Simulation summary

HSE06 gives neutral V(P) (site 3 of 4) in ordered In0.25Al0.75P [Pc] (supercell of 32 atoms) a computed maximum bandgap in the neighbourhood of the Fermi energy of 1.019 eV, a computed HOMO-LUMO gap of 0.229 eV, a total magnetization of the cell of 1 μ_B and a maximum atom-resolved spin moment of 0.085 μ_B.
HSE06 gives Sr2MgMoO6 (strontium magnesium molybdate) [P-1] a computed maximum bandgap in the neighbourhood of the Fermi energy of 3.597 eV and a computed HOMO-LUMO gap of 3.597 eV. When Sr2MgMoO6 (P-1) is measured, the optical gap is 2.7 eV (at room temperature, from the onset of optical absorption).
PBEsol predicts that Br substituting for Cl (site 2 of 2) in KInCl3 [R3] (8.33% Br) has a computed maximum bandgap in the neighbourhood of the Fermi energy of 1.787 eV and a computed HOMO-LUMO gap of 1.787 eV.
HSE06 gives Pb3Sn2S3Se2 [Cm] a computed maximum bandgap in the neighbourhood of the Fermi energy of 0.338 eV and a computed HOMO-LUMO gap of 0.338 eV.
rev-vdW-DF2 gives neutral Br(i) in La2GeBr2 [P-3m1] (supercell of 35 atoms) a computed maximum bandgap in the neighbourhood of the Fermi energy of 0.290 eV and a computed HOMO-LUMO gap of 0.000 eV.
HSEsol gives BaAs2O6 [C2/c] a computed maximum bandgap in the neighbourhood of the Fermi energy of 5.210 eV and a computed HOMO-LUMO gap of 5.210 eV.
PBEsol gives neutral P(As) (site 1 of 3) in Ga6PAs5 [R3] (supercell of 24 atoms) a computed maximum bandgap in the neighbourhood of the Fermi energy of 0.652 eV and a computed HOMO-LUMO gap of 0.652 eV.
r2SCAN predicts that Hf(Mg) in cubic magnesium peroxide (1 in every 8 substituted) has a computed maximum bandgap in the neighbourhood of the Fermi energy of 2.496 eV and a computed HOMO-LUMO gap of 2.496 eV. Measurements on MgO2 (Pa-3) find an optical gap of 4.41 eV (nanostructure, UV-Vis absorption).
TPSSh gives BaSiO3 [P212121] a computed maximum bandgap in the neighbourhood of the Fermi energy of 5.966 eV and a computed HOMO-LUMO gap of 5.966 eV.
HSE06 gives Ga(Al) in In6AlN7 [R3m] (1 in every 4 substituted) a computed maximum bandgap in the neighbourhood of the Fermi energy of 0.801 eV and a computed HOMO-LUMO gap of 0.801 eV.
PBEsol predicts that neutral V(O) (site 1 of 4) in ordered Sn0.5Ge0.25Si0.25O2 [Imm2] (supercell of 36 atoms) has a computed maximum bandgap in the neighbourhood of the Fermi energy of 1.496 eV and a computed HOMO-LUMO gap of 1.496 eV.
r2SCAN+D3(BJ)-ATM predicts that BPSe4 [P222] has a computed maximum bandgap in the neighbourhood of the Fermi energy of 1.739 eV and a computed HOMO-LUMO gap of 1.739 eV.
DSH predicts that AgHg2I5 [P1] has a computed maximum bandgap in the neighbourhood of the Fermi energy of 3.120 eV and a computed HOMO-LUMO gap of 3.120 eV.
GW (G0W0 from r2SCAN) predicts that Fe(Ga) in Ga2S2Te [I41md] (1 in every 16 substituted) has a computed maximum bandgap in the neighbourhood of the Fermi energy of 2.378 eV and a computed HOMO-LUMO gap of 2.378 eV.
HSE06 predicts that Hf(Ta) in wolframite-type scandium tantalate (1 in every 4 substituted) has a computed maximum bandgap in the neighbourhood of the Fermi energy of 5.152 eV, a total magnetization of the cell of 1 μ_B and a maximum atom-resolved spin moment of 0.312 μ_B.
HSE06 gives P(S) (next to 4 Cd) in ordered Mg0.2Cd0.8S0.4Se0.6 [Cm] (1 in every 6 substituted) a computed maximum bandgap in the neighbourhood of the Fermi energy of 1.657 eV and a computed HOMO-LUMO gap of 0.000 eV.
r2SCAN predicts that Al2V2O7 [C2/c] has a computed maximum bandgap in the neighbourhood of the Fermi energy of 2.133 eV and a computed HOMO-LUMO gap of 0.552 eV.
HSE06+D3(BJ) gives neutral V(In) (site 2 of 6) in In6TeS2Se3 [Cm] (supercell of 36 atoms) a computed maximum bandgap in the neighbourhood of the Fermi energy of 1.482 eV and a computed HOMO-LUMO gap of 0.000 eV.
DD-RSH-CAM predicts that K incorporated on the Rb sublattice (8-fold site) in Rb3MgH5 [I4/mcm] (site fraction 1/12) has a computed maximum bandgap in the neighbourhood of the Fermi energy of 5.811 eV and a computed HOMO-LUMO gap of 5.811 eV.
HSE06 gives Co substituting for Li in LiCaGaN2 [P21/c] (25% Co) a computed maximum bandgap in the neighbourhood of the Fermi energy of 1.834 eV, a computed HOMO-LUMO gap of 1.834 eV, a total magnetization of the cell of 2 μ_B and a maximum atom-resolved spin moment of 1.819 μ_B.
LC-ωPBE gives a neutral Cd vacancy (site 3 of 3) in Cd3Zn4S4Se3 [R3m] (42-atom cell) (remark: doubtful: the run may have ended in a false, metastable or unconverged electronic or spin state) a computed maximum bandgap in the neighbourhood of the Fermi energy of 2.560 eV, a computed HOMO-LUMO gap of 0.000 eV, a total magnetization of the cell of 0.000 μ_B and a maximum atom-resolved spin moment of 0.132 μ_B.
HSE06 predicts that breyite (CaSiO3) [P-1] has a computed maximum bandgap in the neighbourhood of the Fermi energy of 6.622 eV and a computed HOMO-LUMO gap of 6.622 eV.
HSE06+D3(BJ) gives Cl(S) (site 1 of 3) in HfSnS3Se [P-1] (1 in every 12 substituted) a computed maximum bandgap in the neighbourhood of the Fermi energy of 0.921 eV and a computed HOMO-LUMO gap of 0.000 eV.
GW (G0W0 from r2SCAN) predicts that ordered W0.25Mo0.75Se1.5Te0.5 [Imm2] has a computed maximum bandgap in the neighbourhood of the Fermi energy of 1.152 eV and a computed HOMO-LUMO gap of 1.152 eV.